Simulation summary

SevenNet-0 (machine-learned potential) gives CrCo₈ (I4/mmm, tetragonal) (uniaxial strain ε = +0.8% along [100]) a volume per atom of 10.7 Å³ per atom.

DFT-HSE06 gives BaCaO₂ (P4/mmm, tetragonal) a volume per atom of 18.0 Å³ per atom.

DFT (LDA) predicts that Ir₂AlGa (Fm3̄m, cubic) has a volume per atom of 13.4 Å³ per atom.

Measurements on C44H34N2O6 (P-1) find a volume of 9.26 Å³/atom (150 K, diffraction). rVV10 predicts that C44H34N2O6 (P-1) has a volume per atom of 9.0 Å³ per atom.